Calculated properties

GW (G₀W₀@HSE06) gives RbCsZnO2 in I4mm a calculated energy band gap of 4.37 eV.
r²SCAN predicts that LaInS2 in Pmma has a calculated energy band gap of 0.00 eV.
TM predicts that ilmenite-type ZnSnO3 ([0001] axis strained uniaxially by +2.4%) has a calculated energy band gap of 1.71 eV. In the lab, unstrained ZnSnO3 (R-3) shows an optical gap of 3.7 eV (at an unstated temperature, by optical absorption).
HSE06 predicts that TiRhAs in P-62m has a calculated energy band gap of 0.00 eV.
HSE06 gives MgS in P42/mnm a calculated energy band gap of 4.50 eV.
TPSS predicts that tetragonal VIr ([110], [001] shear strain component = +1.8%) has a calculated energy band gap of 0.00 eV.
r²SCAN+rVV10 gives W2CrSe4Te2 in P3m1 (remark: not the ground state; doubtful) a calculated energy band gap of 0.73 eV.
HSE06 gives rocksalt SrSe a calculated energy band gap of 3.01 eV. As measured, it has an optical gap of 3.73 eV (NaCl type, 300 K, absorption edge).
HSE06 gives Ca2HfNbN4 in P2/m a calculated energy band gap of 0.00 eV.
CAM-B3LYP predicts that MgTe in R-3m ([11-20] axis strained uniaxially by -1%) has a calculated energy band gap of 5.46 eV. Experimentally, unstrained MgTe (phase not stated) has a band gap of 3.5 eV (approximate value).
r²SCAN+rVV10 predicts that Pt2CdCu in P4mm (same cell size and shape as Pt2AuCu) has a calculated energy band gap of 0.00 eV.
r²SCAN predicts that Ca2Pd4SiGeSb2 in Amm2 has a calculated energy band gap of 0.00 eV.
HSE06 predicts that Hf3Al2B4 in R32 (+1.6% uniaxial strain along [1-100], other dimensions held) has a calculated energy band gap of 0.00 eV.
mBJ predicts that ZrGe2O6 in P-31m has a calculated energy band gap of 4.80 eV.
HSE06 gives ordered Cs0.5Li0.5S in Imm2 a calculated energy band gap of 2.81 eV.
HSE06 gives Ba3TiSn2O9 in P-3m1 a calculated energy band gap of 4.34 eV.
HSE06 predicts that ScZn3InO6 in R3m has a calculated energy band gap of 3.04 eV.
HSE06 predicts that rocksalt TaC (-1.6% equibiaxial strain in (110)) has a calculated energy band gap of 0.00 eV.
rev-vdW-DF2 gives Ba4Sb2O in I4mm (same cell size and shape as Sr4Sb2O) a calculated energy band gap of 0.20 eV.
r²SCAN predicts that FrCsBaSrF6 in F-43m has a calculated energy band gap of 6.42 eV.
LAK gives NiAs-type MgSe (+2% equibiaxial strain in (0001)) a calculated energy band gap of 3.18 eV. In the lab, unstrained MgSe (zinc blende, F-43m) shows a band gap of 4.05 eV (300 K).
WC predicts that AlB3P4 in Cm (-0.8% equibiaxial strain in (010)) has a calculated energy band gap of 0.48 eV.
PBEsol+D3(BJ) predicts that CaLaNO in R3m (on the lattice of SrLaNO) has a calculated energy band gap of 1.94 eV.
rVV10 gives TaS2 in R-3m (-2.4% equibiaxial strain in (0001)) a calculated energy band gap of 0.00 eV.
HSE06 predicts that Ba2CaGeTe4 in P2/m has a calculated energy band gap of 2.27 eV.
HSE06 gives K2Li2TiSe4 in C222 (same cell size and shape as K2Li2TiTe4) a calculated energy band gap of 3.05 eV.
LDA gives MnGa in Cmcm ([100], [010] shear strain component = +1.2%) a calculated energy band gap of 0.00 eV.
HSE06 gives Cu2ZnSiS4 in Pmn21 (at 2.5 GPa) a calculated energy band gap of 2.83 eV. In the lab, Cu2ZnSiS4 (orthorhombic, wurtzite-derived, Pmn21) at ambient pressure shows a band gap of 2.94 eV.
TM predicts that α-PbO2-type GeO2 in Pbcn (+5.4% shear strain between [001] and [010]) (remark: doubtful: the cell isn't fully relaxed) has a calculated energy band gap of 2.10 eV. Experimentally, unstrained GeO2 (rutile, P42/mnm) has a band gap of 4.68 eV.
HSE06 gives Pb4MgS3Se2 in I4mm (same cell size and shape as Pb4CdS3Se2) a calculated energy band gap of 1.25 eV.
r²SCAN+D3(BJ) gives TaSnS3Se in P3m1 a calculated energy band gap of 0.00 eV.
HSE06 gives Mg2CdZnSe4 in P-4m2 (+2% biaxial strain in the (110) plane) a calculated energy band gap of 2.53 eV.